Computed values

Calculations on Ba₂O₆SeZn in Fm3̄m with vdW-DF3-opt1 yield a volume of 13 Å³/atom.
Calculations on C₂F₄LuSc₃ in Cm with r2SCAN+D3(BJ) yield a volume of 13 Å³/atom.
In experiments on unstrained GeO2 (P42/mnm), the volume is 9.22 Å³/atom (diffraction). Calculations on GeO2 in Pna21 (-1% uniaxial strain along [100]) with SevenNet-0 (machine-learned potential) yield a volume of 16 Å³/atom.
Calculations on NiCuTe in F-43m (-3% biaxial strain in the (001) plane) with PET-OMat-S (machine-learned potential) yield a volume of 17 Å³/atom.
With HSE06 hybrid DFT, we obtain for BeHgP₄Si₂ in I4̄ a volume of 19 Å³/atom.
Calculations on WTeO6 in R-3 with PET-MAD-S 1.6 (machine-learned potential) yield a volume of 12 Å³/atom.
Calculations on AlHNaSb in R3m with PET-MAD-S 1.6 (machine-learned potential) yield a volume of 23 Å³/atom.
Calculations on Al₂Ga₂N₃P in P3m1 with r2SCAN+SOC yield a volume of 13 Å³/atom.
Calculations on CoNi₂Si₆ in P3̄m1 with DFT (PBEsol) yield a volume of 13 Å³/atom.
With WC, we obtain for MoN2 in P63/mmc (at 7.5 GPa) a volume of 9 Å³/atom.
Calculations on O₄SiTi in I4̄ (biaxially strained by +1% in the (001) plane) with rigid-ion Morse (force field) yield a volume of 20 Å³/atom.
Calculations on Ag₂KPSe₄ in I4̄2m with HSE06 hybrid DFT yield a volume of 27 Å³/atom.
With GFN1-xTB (tight binding), we obtain for ordered Ge₀.₅Si₂.₅N₄ in F4̄3m (-1.6% uniaxial strain parallel to [111]) a volume of 9 Å³/atom.
Calculations on Ag₂B₂S₂SeTe in C2 (biaxially strained by +2.4% in the (001) plane) with DFT (PBEsol) yield a volume of 18 Å³/atom.
With PET-OMAD-S (machine-learned potential), we obtain for AgCaGaPd in R3m a volume of 20 Å³/atom.
Calculations on CoCrSiTi in F4̄3m with r2SCAN meta-GGA (remark: doubtful: the run may have ended in a false, metastable or unconverged electronic or spin state) yield a volume of 13 Å³/atom.
Calculations on Ta3P5 in Cmcm with DFT (PBEsol) yield a volume of 17 Å³/atom.
Calculations on Ba₃SSe₂ in Immm with r2SCAN meta-GGA yield a volume of 36 Å³/atom.
With r2SCAN+SOC, we obtain for MoNScSn in P3̄m1 a volume of 16 Å³/atom.
With EAM (force field), we obtain for Al3Pb in Pm-3m a volume of 22 Å³/atom.
When AuKTe (P63/mmc) is measured, the volume is 30.36 Å³/atom (diffraction). With HSEsol, we obtain for AuKTe in F4̄3m a volume of 28 Å³/atom.
In the lab, Se2Sn (P-3m1) shows a volume of 25.64 Å³/atom (diffraction). Calculations on Se₂Sn in R3̄m with DFT-LDA yield a volume of 25 Å³/atom.
With HSE06 hybrid DFT, we obtain for V3Ni2 in I4/mmm a volume of 12 Å³/atom.
Calculations on Li₂O₃Pt in C2/m (+1.5% uniaxial strain parallel to [100]) with r2SCAN meta-GGA yield a volume of 9 Å³/atom.